First-principles data

| Formula | Space group | Theory | Average volume per atom [Å³ per atom] | measured |
|---|---|---|---|---|
| Sc5Si3 | P6_3/mcm, #193 | r2SCAN+rVV10 | 19.5 | - |
| α-MnAs | P6_3/mmc, #194 | PET-OMATPES (a learned potential that was trained on r2SCAN), at its own relaxed structure and not DFT's | 17.4 | MnAs (Pnma): volume 16.73 Å³/atom (diffraction) |